DFT results

Ir2Cu3Al3 [P3m1] (ε_biax = +1.5% in the (0001) plane) was studied in PBEsol, where its volume equals 14.4 Å³/atom.
Bi4As2Se3 [P-3m1] was studied in r²SCAN+D3(BJ), where its volume equals 27.9 Å³/atom.
Within PET-OMat-S (machine-learned potential), Y3ScO6 [R-3] (under 4 GPa) is found to have a volume of 13.9 Å³/atom.
zinc tin arsenide [Ama2] was studied in PET-OMAD-S (machine-learned potential), where its volume equals 25.0 Å³/atom. Experiment gives ZnSnAs2 (I-42d) a volume of 25.04 Å³/atom (diffraction).
Within PET-OMAD-S (machine-learned potential), Sc5Ag4Zn [P4/mmm] (-1.5% strain applied along the [110] axis) is found to have a volume of 18.9 Å³/atom.
CdBi2S4 [C2/m] was studied in PBEsol, where its volume equals 23.9 Å³/atom.
Mg4CuPdGe2 [P-6m2] (-1% strain applied along the [1-100] axis) was studied in PET-MAD-S 1.6 (machine-learned potential), where its volume equals 17.7 Å³/atom.
Within rVV10, Zr4FeNiBi2 [Pm] is found to have a volume of 21.6 Å³/atom.